Calculated properties

- PrTe2Se (Cmcm, no. 63): r²SCAN+rVV10 volume 29.4 Å³/atom; vs experimental value: volume = 28.43 Å³/atom (diffraction)
- Ba3Lu4O9 (R3, no. 146), vacancy on the oxygen sublattice, crystallographic site 9b, atomic coordinates (0.0, 0.54, 0.58): HSE06 hybrid DFT (remark: further charges may be stable) emission width at 300 K (hole capture at charge +1) 0.59 eV
- Y4GeO8 (Pnma), (010) surface, ending in half a plane of O over half a plane of Y, half a plane of Y, half a plane of O and O: r2SCAN meta-GGA surface energy 1.29 J/m2
- MoCrB (I4/mcm, no. 140), random mixed crystal: r2SCAN meta-GGA mixing energy 58.9 meV/atom, interaction parameter 0.354 eV per shared site, density 8.15 g/cm³, volume above Vegard's law 1.5 %
- rock-salt PbSe (Fm-3m), (210) surface, ending in half a plane of PbSe over PbSe: r²SCAN+rVV10 outer atoms move out from slab middle (Pb) -0.19 Å, outer atoms move out from slab middle (Se) -0.13 Å
- α-Al2O3, complex of gallium replacing aluminum and magnesium replacing aluminum: r2SCAN meta-GGA binding energy (positive if they attract) (Ga_Al(0) + Mg_Al(0) → Ga_Al–Mg_Al(0)) 0.01 eV, binding energy (positive if they attract) (Ga_Al(0) + Mg_Al(-1) → Ga_Al–Mg_Al(-1)) 0.01 eV
- Sr2Zr7O16 (R-3), (0001) surface, ending in 3 O over 3 Zr, from the bulk band edges: r2SCAN meta-GGA ionization energy 6.82 eV
- ZnSc2O4 spinel, (111) face, terminated by half a layer of Sc over Zn: r2SCAN meta-GGA filled surface states above valence top 0.14 eV, empty surface states below conduction bottom 1.10 eV, tensile surface stress averaged over directions -1.8 N/m
- BeZnSn2As4 (I-4, no. 82), (101) face, terminated by half a layer of Zn over As: r2SCAN meta-GGA work function 4.88 eV
- Y3Au3Sb4 (I-43d, no. 220), (110) face, terminated by half a layer of Sb over YAu, from the bulk band edges: HSE06 hybrid DFT ionization energy 5.07 eV
- Sr2Sc2(B2O5)(BO3)2 (P-1, no. 2), vacancy on the boron sublattice, 2i site at (0.15, 0.84, 0.9), under the growth conditions most favorable for the defect: r²SCAN with HSE06 band edges formation energy with Fermi level at valence band top (charge -3) 11.41 eV
- Cr4AlB6 (Cmmm), neutral B vacancy, site 4j at 0 0.23 0.5, B-rich: r2SCAN meta-GGA unrelaxed formation energy 1.71 eV, change of net moment -2.4 μB
- bixbyite In2O3, migration of the tantalum interstitial, +5 charge state: HSE06 hybrid DFT (remark: In r2SCAN a form with the displaced host atom further from the guest, or the host further rearranged, lies up to 1.2 eV below the lowest compact form; this method missed its lab check) migration barrier (in all three dimensions) 1.58 eV
- zircon-type HfSiO4, lanthanum replacing hafnium: HSE06 hybrid DFT net spin moment (charge +1) 2 μB, net spin moment (charge 0) 1 μB, net spin moment (charge -1) 0 μB
- BaB2Se4 (Cc, no. 9), bromine replacing selenium, 4a position with (x, y, z) = (0.1, 0.22, 0.53): r²SCAN+rVV10 with HSE06 band edges unpaired electrons (charge +1) 0.00, unpaired electrons (charge 0) 1, unpaired electrons (charge -1) 0.00
- LaB2C2 (P4/mbm, no. 127), single silicon impurity atom: r2SCAN meta-GGA (remark: it replaces B) heat of solution at saturation 1.75 eV, change of volume 10.2 Å³ per solute atom